Simulation summary

Formula & Symmetry & Case & measured & Method & Remark & Result \\
\hline
Sr2LaCu & P4mm & - & - & r2SCAN & - & density of states within about 0.2 eV of the Fermi energy 1.151 states/eV per atom; intraband plasma frequency ω$_p$ (isotropic average) 2.574 eV; bare in-plane plasma frequency ω$_p$,ab 2.446 eV; c-axis Drude plasma frequency 2.812 eV; orientationally averaged ρλ figure of merit 20.40 10⁻¹⁶ Ω m²; bulk resistivity × MFP, basal plane 21.16 10⁻¹⁶ Ω m² \\
Mo1 Ni2 Ru1 & I4/mmm, #139 & - & - & r2SCAN & - & density of states within about 0.2 eV of the Fermi energy 1.282 states/eV per atom; Fermi velocity averaged over the Fermi surface 2.640 10⁵ m/s; intraband plasma frequency ω$_p$ (isotropic average) 5.170 eV; bare in-plane plasma frequency ω$_p$,ab 5.223 eV; c-axis Drude plasma frequency 5.062 eV; orientationally averaged ρλ figure of merit 5.863 10⁻¹⁶ Ω m² \\
ZrPdSn & P63/mmc & - & - & r2SCAN & - & density of states within about 0.2 eV of the Fermi energy 0.679 states/eV per atom; relative total energy (F$\bar{4}$3m phase taken as zero) 167.9 meV/atom \\
Ag1 Ba1 Cd2 Ge1 & I4mm, #107 & - & - & MS2 & - & density of states within about 0.2 eV of the Fermi energy 0.369 states/eV per atom \\
Ga2 Pt1 Si1 Sr1 & I4mm, #107 & fixed SrPtAl$_2$Si cell & - & HSE06 & - & density of states within about 0.2 eV of the Fermi energy 0.307 states/eV per atom \\
Al1 Co2 Sc2 & Immm, #71 & - & - & HSE06 & - & density of states within about 0.2 eV of the Fermi energy 0.373 states/eV per atom; Hill shear modulus 36.27 GPa; Hill Young's modulus E$_H$ 99.28 GPa; Poisson's ratio (Hill) 0.368; longitudinal sound speed in the polycrystalline material 5.889 km/s; transverse sound velocity v$_t$ of the polycrystalline aggregate 2.687 km/s \\
CoGa2 & P4/mmm & +1% biaxial strain in the (110) plane & - & rMGGAC & - & density of states within about 0.2 eV of the Fermi energy 0.521 states/eV per atom; Fermi velocity averaged over the Fermi surface 5.480 10⁵ m/s \\
Ag3 Pt1 & P4/mmm, #123 & - & - & HSE06 & - & density of states within about 0.2 eV of the Fermi energy 0.290 states/eV per atom; Fermi velocity averaged over the Fermi surface 10.79 10⁵ m/s \\
ZrNi2Cu3 & P6/mmm & on the lattice of ZrNi2Zn3 & - & PBEsol & - & density of states within about 0.2 eV of the Fermi energy 0.618 states/eV per atom; largest atomic spin magnetic moment 0.000 Bohr magnetons; intraband plasma frequency ω$_p$ (isotropic average) 3.986 eV; bare in-plane plasma frequency ω$_p$,ab 3.193 eV; c-axis Drude plasma frequency 5.222 eV; orientationally averaged ρλ figure of merit 13.64 10⁻¹⁶ Ω m² \\
Pt1 S3 Te1 Zr1 & P3m1, #156 & - & - & PBEsol+SOC & - & density of states within about 0.2 eV of the Fermi energy 0.191 states/eV per atom \\
Au1 Fe1 Pd2 & P4/mmm, #123 & - & - & WC & - & density of states within about 0.2 eV of the Fermi energy 0.691 states/eV per atom; spin polarization near E$_F$ -57.20 %; largest atomic spin magnetic moment 3.040 Bohr magnetons \\
C1 Rh2 Ru1 Y1 & P4/mmm, #123 & - & - & MS1 & - & density of states within about 0.2 eV of the Fermi energy 0.600 states/eV per atom \\
RbO2F2 & C2/m & - & - & AM05 & doubtful: it relaxed to a cell whose proportions differ from the given one's by over 8% & density of states within about 0.2 eV of the Fermi energy 1.021 states/eV per atom \\
Ni2 V1 Zn1 & P4/mmm, #123 & - & - & PBEsol & - & density of states within about 0.2 eV of the Fermi energy 0.636 states/eV per atom; Fermi velocity averaged over the Fermi surface 3.874 10⁵ m/s; Hill shear modulus 89.53 GPa; Hill Young's modulus E$_H$ 233.3 GPa; elastic constant C$_{11}$ 341.2 GPa; elastic constant C$_{12}$ 92.03 GPa \\
Al1 Fe1 Hf1 Mo1 & P4mm, #99 & - & - & HSE06 & - & density of states within about 0.2 eV of the Fermi energy 0.473 states/eV per atom; spin polarization near E$_F$ -34.12 %; largest atomic spin magnetic moment 2.715 Bohr magnetons \\
C2 Mg1 & P6/mmm, #191 & fixed MgB$_2$ cell & - & r2SCAN & - & density of states within about 0.2 eV of the Fermi energy 0.413 states/eV per atom; Fermi velocity averaged over the Fermi surface 7.709 10⁵ m/s \\
Co1 Pt3 & C2/m, #12 & +3.6% (001) biaxial strain & unstrained Co1 Pt3 (Pm-3m): ordered moment 1.64 μB (for Co, polarized neutron diffraction) & PBEsol+SOC & - & density of states within about 0.2 eV of the Fermi energy 1.319 states/eV per atom; largest atomic spin magnetic moment 2.023 Bohr magnetons; magnitude of the largest atomic orbital magnetic moment 0.078 Bohr magnetons \\
Cu3 Ni1 & I4/mmm, #139 & - & - & revTPSS & - & density of states within about 0.2 eV of the Fermi energy 0.450 states/eV per atom; Fermi velocity averaged over the Fermi surface 5.543 10⁵ m/s \\
Mg1 Sc2 Sn1 & P4/mmm, #123 & - & - & PBEsol & - & density of states within about 0.2 eV of the Fermi energy 1.069 states/eV per atom; Fermi velocity averaged over the Fermi surface 2.637 10⁵ m/s; Hill shear modulus 41.12 GPa; Hill Young's modulus E$_H$ 102.6 GPa; elastic constant C$_{11}$ 120.0 GPa; elastic constant C$_{12}$ 25.49 GPa \\
Ti4Mo & I4/m & - & - & PBEsol & - & density of states within about 0.2 eV of the Fermi energy 1.550 states/eV per atom; intraband plasma frequency ω$_p$ (isotropic average) 4.376 eV; bare in-plane plasma frequency ω$_p$,ab 3.966 eV; c-axis Drude plasma frequency 5.096 eV; orientationally averaged ρλ figure of merit 7.387 10⁻¹⁶ Ω m²; bulk resistivity × MFP, basal plane 9.495 10⁻¹⁶ Ω m² \\
In1 Mg2 Zn1 & Cmmm, #65 & - & - & LDA & doubtful & density of states within about 0.2 eV of the Fermi energy 0.333 states/eV per atom \\
Ag1 Hf1 Ni1 & I4mm, #107 & - & - & HSE12s & - & density of states within about 0.2 eV of the Fermi energy 0.274 states/eV per atom; Fermi velocity averaged over the Fermi surface 6.427 10⁵ m/s \\
Ti3Mo & P4/nmm & - & - & LDA & doubtful & density of states within about 0.2 eV of the Fermi energy 1.770 states/eV per atom \\
Mo4W5 & P-3m1 & - & - & r2SCAN+rVV10+SOC & - & density of states within about 0.2 eV of the Fermi energy 0.469 states/eV per atom \\
W2IrPt & Cmmm & - & - & HISS & - & density of states within about 0.2 eV of the Fermi energy 0.386 states/eV per atom \\
F6 Mo1 Sr1 & I4/m, #87 & - & - & r2SCAN & doubtful: the run may have ended in a false, metastable or unconverged electronic or spin state & density of states within about 0.2 eV of the Fermi energy 0.716 states/eV per atom; spin polarization near E$_F$ 100 % \\
Sc3 Si1 & P6$_3$/mmc, #194 & - & - & r2SCAN & - & density of states within about 0.2 eV of the Fermi energy 1.386 states/eV per atom \\
Br6 Mo1 Na2 & R$\bar{3}$, #148 & - & - & r2SCAN+rVV10 & - & density of states within about 0.2 eV of the Fermi energy 0.344 states/eV per atom; spin polarization near E$_F$ 100 %; largest atomic spin magnetic moment 1.676 Bohr magnetons \\
Se1 Sn1 Te1 & P$\bar{3}$m1, #164 & fixed TiSeTe cell & - & rVV10 & - & density of states within about 0.2 eV of the Fermi energy 0.461 states/eV per atom \\
TiNb2Ta2N5 & P3m1 & - & - & PBEsol & - & density of states within about 0.2 eV of the Fermi energy 0.290 states/eV per atom; Hill shear modulus 220.4 GPa; Hill Young's modulus E$_H$ 541.5 GPa; elastic constant C$_{11}$ 611.1 GPa; elastic constant C$_{12}$ 206.0 GPa; elastic constant C$_{13}$ 137.5 GPa \\
Pd1 Pt6 Ti1 & P4/mmm, #123 & -1% (001) biaxial strain & - & LDA (VWN)+SOC & - & density of states within about 0.2 eV of the Fermi energy 0.957 states/eV per atom \\
Al1 Ca2 Sr1 & P4mm, #99 & - & - & HSE06 & - & density of states within about 0.2 eV of the Fermi energy 0.725 states/eV per atom; Fermi velocity averaged over the Fermi surface 3.632 10⁵ m/s \\